Computed values

According to MACE-MPA-0 (machine-learned potential), NdMn6Si3Ge3 in P3m1 has a volume of 14 Å³ per atom.

At the PBE level, orthorhombic tungsten oxide W$_3$O$_8$ in Cmmm, No. 65 shows a volume of 12 Å³ per atom.

According to PBEsol, cubic indium monosulfide in Fm$\bar{3}$m, No. 225 has a volume of 22 Å³ per atom. Experimentally, InS (Pnnm) has a volume of 23.29 Å³/atom (diffraction).

At the PET-MAD-S 1.6+D3(BJ) (machine-learned potential) level, trigonal platinum disulfide in P$\bar{3}$m1, No. 164 (remark: doubtful: it relaxed to a cell whose proportions differ from the given one's by over 8%) shows a volume of 19 Å³ per atom. Experimentally, it has a volume of 18.26 Å³/atom (diffraction).

According to LDA, hexagonal tantalum nitride in P$\bar{6}$2m, No. 189 has a volume of 11 Å³ per atom. In the lab, TaN (P-62m) shows a volume of 11.34 Å³/atom (diffraction).

According to PBE, cubic cesium rubidium platinum chloride CsRbPtCl$_6$ in F$\bar{4}$3m, No. 216 has a volume of 31 Å³ per atom.

According to PBE, ε-cobalt monosilicide has a volume of 11 Å³ per atom.

According to PBE, orthorhombic platinum silicide has a volume of 15 Å³ per atom. Experiment gives it a volume of 14.95 Å³/atom (diffraction).

According to PBEsol, monoclinic barium pernitride in C2/c, No. 15 has a volume of 18 Å³ per atom. In experiments on it, the volume is 18.37 Å³/atom (295 K, diffraction).

At the AM05 level, alpha-zinc chloride shows a volume of 28 Å³ per atom. Measurements on ZnCl2 (P21/c) find a volume of 25.33 Å³/atom (diffraction).

At the PBEsol level, ZrNF in F-43m shows a volume of 11 Å³ per atom.

At the EAM (force field) level, monoclinic FeCo$_5$ intermetallic in Cm, No. 8 shows a volume of 11 Å³ per atom.